{"compound": "calcite-type VBO3", "method": "DFT-PBEsol", "lattice constant a [Å]": 4.597, "lattice constant c [Å]": 14.387, "measured": "a = 4.573, c = 14.32 Å (diffraction)"}
{"compound": "Ba5Ta4O15", "space_group": "P-3m1, trigonal", "method": "rev-vdW-DF2", "volume [Å³/atom]": 14, "measured": "volume 14.29 Å³/atom (298 K, diffraction)"}
{"compound": "W18O49", "space_group": "P2/m, monoclinic", "method": "RPBE", "energy of formation [eV/atom]": -2.0, "measured": "formation enthalpy -13800 kJ/mol, or -2.13 eV/atom (monoclinic)"}
{"compound": "Ag2Nb(S2)(P2S6)", "space_group": "Pnma", "method": "revTPSS", "remark": "it relaxed far from the starting structure", "energy of formation [eV/atom]": -0.4}
{"compound": "chalcopyrite CuGaS2", "method": "DFT-r2SCAN", "highest phonon at Γ with LO-TO splitting [cm⁻¹]": 390}
{"compound": "RbBO2", "space_group": "R-3c, rhombohedral", "method": "r2SCAN+rVV10", "volume [Å³/atom]": 16, "measured": "volume 16.12 Å³/atom (293 K, diffraction)"}
{"compound": "SrBi2O6", "space_group": "P-31m, trigonal", "method": "DFT-r2SCAN", "lattice constant a [Å]": 5.575, "lattice constant c [Å]": 5.363, "measured": "a = 5.541, c = 5.34 Å (diffraction)"}
{"compound": "matlockite-type BaClF", "method": "RPBE", "lattice constant a [Å]": 4.521, "lattice constant c [Å]": 7.495, "measured": "a = 4.391 Å (PbFCl type)"}